Crystal & Space group & Case & lab value & Functional & Remark & Result \\
\hline
CaLaMgTaO6 & P-1 & - & - & r2SCAN & - & mass per unit volume 6.46 g/cm³; E$_{hull}$ (compound itself excluded from the hull) 5 meV per atom; atomisation energy per atom 6.67 eV/atom \\
TiSeF$_{8}$ & P$\bar{1}$, no. 2 & spin-paired calculation & - & r2SCAN+rVV10 & - & atomic volume 14 Å^3/atom \\
Cs$_{4}$Pb$_{8}$Sn & I4mm, no. 107 & start: r²SCAN & - & GW (G0W0@r2SCAN) & - & computed band gap 1.3 eV \\
TiMn$_{3}$RuP$_{4}$ & C2/m, no. 12 & - & - & r2SCAN+rVV10 & - & atomic volume 14 Å^3/atom \\
Fe4Ni3PtSi16 & P-4m2 & - & - & r2SCAN & - & magnetization M 0.0 μB per atom \\
VNi2Sn2 & P21/c & - & - & r2SCAN & - & mass per unit volume 8.34 g/cm³; E$_{hull}$ (compound itself excluded from the hull) 72 meV per atom; atomisation energy per atom 4.20 eV/atom; D(E$_{F}$) 0.49 per eV per atom \\
Cs$_{4}$BaAu$_{6}$ & R$\bar{3}$c, no. 167 & - & - & HSE06 & - & computed smallest direct band-gap energy E$_{g}$,dir 1.56 eV; computed fundamental gap including spin–orbit effects 1.53 eV \\
beta-MoSi2 & P6222 & - & density = 6.29 g/cm³ (C40, hexagonal, X-ray) & r2SCAN & - & mass per unit volume 6.33 g/cm³; E$_{hull}$ (compound itself excluded from the hull) 30 meV per atom; atomisation energy per atom 5.43 eV/atom \\
NiZrSnO$_{6}$ & Pna2$_{1}$, no. 33 & - & - & r2SCAN+U+rVV10 & - & mass per unit volume 6.36 g/cm³; E$_{hull}$ (compound itself excluded from the hull) 154 meV per atom \\
Y3O4 & C2/m & - & - & r2SCAN+rVV10 & - & mass per unit volume 5.29 g/cm³; E$_{hull}$ (compound itself excluded from the hull) 48 meV per atom; atomisation energy per atom 7.18 eV/atom \\
Zn$_{2}$CrS$_{4}$ & R3m, no. 160 & - & - & r2SCAN+rVV10 & - & magnetization M 0.3 μB per atom \\
TaNbGe2As6 & P-1 & - & - & r2SCAN+rVV10 & - & E$_{f}$ -0.3 eV/atom \\
SrMgMn$_{2}$O$_{3}$Te & I4mm, no. 107 & - & - & r2SCAN & - & magnetization M 0.0 μB per atom \\
TiN$_{2}$O$_{6}$ & P$\bar{3}$1c, no. 163 & - & - & r2SCAN+U+rVV10 & - & E$_{f}$ -1.0 eV/atom \\
Sc$_{6}$MnNi & Imm2, no. 44 & - & - & r2SCAN & - & E$_{f}$ -0.1 eV/atom \\
Ba$_{2}$NiAs$_{2}$ & C2/c, no. 15 & - & - & r2SCAN & - & mass per unit volume 5.65 g/cm³; E$_{hull}$ (compound itself excluded from the hull) 65 meV per atom; atomisation energy per atom 3.90 eV/atom; D(E$_{F}$) 0.31 per eV per atom \\
ZnSc$_{2}$CrO$_{6}$ & C2/c, no. 15 & - & - & r2SCAN+U & the magnetic order is undecided & maximum local magnetic moment 1.68 Bohr magnetons; spontaneous magnetization 0.18 T; energy of the lowest non-ferromagnetic order relative to the ferromagnetic state 0.0 meV per magnetic atom \\
Fe3RuO6 & Ia-3 & - & - & r2SCAN+U & - & atomic volume 11 Å^3/atom \\
CaZnSnN2 & P21/m & - & - & r2SCAN & - & mass per unit volume 5.70 g/cm³; E$_{hull}$ (compound itself excluded from the hull) -47 meV per atom; atomisation energy per atom 3.84 eV/atom \\
Ga$_{2}$O$_{2}$(SeO$_{3}$) & P$\bar{1}$, no. 2 & - & - & r2SCAN+rVV10 & - & mass per unit volume 4.93 g/cm³; E$_{hull}$ (compound itself excluded from the hull) 37 meV per atom; atomisation energy per atom 4.47 eV/atom \\
Al7C & P3 & - & - & r2SCAN & - & mass per unit volume 2.77 g/cm³; E$_{hull}$ (compound itself excluded from the hull) 85 meV per atom; atomisation energy per atom 4.07 eV/atom; D(E$_{F}$) 0.27 per eV per atom \\
SrTiC & P6$_{3}$/mmc, no. 194 & - & - & r2SCAN & - & magnetization M 0.0 μB per atom \\
BaCeO$_{3}$ & Pnma, no. 62 & - & - & HSE06 & - & energy liberated on incorporation of CO$_{2}$ 2.35 eV per molecule \\
CoO & C222$_{1}$, no. 20 & - & CoO (Fm-3m): volume = 9.68 Å³/atom (diffraction) & r2SCAN+U & - & atomic volume 10 Å^3/atom \\